H3AsO3 (R3c, No. 161)
functional: r2SCAN+rVV10
E_form: -1.12 eV per atom

Cs2AgPdCl5 (P4/mmm)
functional: a calculation of effective masses (r2SCAN on HSE06's structure, without spin-orbit coupling)
minimum eigenvalue of the hole effective-mass tensor: 0.98 m_0
hole effective mass in the heaviest direction: 1.62 m_0
energy separation between the highest and second-highest valence bands at the VBM k-point: 0.27 eV
smallest splitting between the lowest and next conduction bands near the conduction band minimum: 3.38 eV
smallest separation ΔE_min to the next band for near-edge hole states: 0.09 eV
r2SCAN max(me*, mh*) over all directions: 1.62 m_0

SrSnBi2 (P4/mmm, No. 123)
functional: r2SCAN+rVV10
E_form: -0.46 eV per atom

NaAgBi2S4 (C2/m, No. 12)
functional: DFT (PBEsol)
fraction of the positive expansion contribution compensated by NTE modes (mode Grüneisen parameter γi < 0) at 300 K, calculated with PBEsol: 0.0 %

K2Se (Pnma)
functional: DFT (r2SCAN)
cell volume per atom: 34.1 Å^3/atom
expt.: K2Se (Fm-3m): volume = 37.69 Å³/atom (diffraction)

FeAsS (P21, No. 4)
functional: DFT (r2SCAN)
density: 6.30 g/cm³
ΔE vs. competing phases: 14 meV/atom
cohesive energy (E_coh): 3.85 eV per atom
expt.: FeAsS (arsenopyrite, P21/c): density = 6.07 g/cm³ (specific gravity)

SbSeBr (Pnma, No. 62)
functional: optB86b-vdW
density: 5.40 g/cm³
ΔE vs. competing phases: -40 meV/atom
expt.: density = 5.57 g/cm³ (298 K, X-ray)

TlLuW2O8 (P-3m1)
functional: DFT (r2SCAN)
cell volume per atom: 19.1 Å^3/atom

LaPtP (P63/mmc, No. 194)
functional: DFT (PBEsol)
ratio of the resistivity along the least conductive direction to that along the most conductive: 2.94
electrical resistivity due to phonon scattering at 300 K along the least resistive direction: 38.32 μΩ·cm
300 K nanowire resistivity for a square cross section 8 nm on a side: 61.2 μΩ·cm

SiSe2 (I-42d, No. 122)
functional: r2SCAN+rVV10
density: 4.03 g/cm³
ΔE vs. competing phases: -500 meV/atom
cohesive energy (E_coh): 3.91 eV per atom
expt.: SiSe2 (Ibam): density = 3.65 g/cm³; SiSe2 (phase not stated): cohesive energy = 3.61 eV per atom (heats of formation)

Zr5Sn4 (P63/mcm, No. 193)
functional: PBEsol, quasi-harmonic to first order
average linear thermal expansion coefficient at 300 K (PBEsol): 9.0 ppm/°C
mean linear CTE (300–1000 K, PBEsol): 9.4 ppm/°C
mode-averaged Grüneisen parameter at 300 K calculated with the PBEsol functional: 1.64
(∂P/∂T)_V at 300 K from PBEsol: 3.04 MPa/K

Sr(PF6)Cl (Pnma)
functional: DFT (r2SCAN)
E_form: -3.11 eV per atom